CaN2 (I4/mmm): theory against experiment

Bulk modulus. Calculations give 87 GPa with DFT (r2SCAN) and 92.2 GPa with DFT (PBEsol). Experiment gives 89 GPa (298 K, synchrotron powder XRD in a diamond-anvil cell).

Lattice constant c. Calculations give 5.965 Å with DFT (PBE), 5.911 Å with DFT (PBEsol) and 5.968 Å with DFT (r2SCAN). Measurements give 5.984 Å (298 K, powder X-ray diffraction).

Lattice constant a. Calculations give 3.614 Å with DFT (PBE), 3.578 Å with DFT (r2SCAN) and 3.548 Å with DFT (PBEsol). In the lab it is 3.575 Å (298 K, powder X-ray diffraction).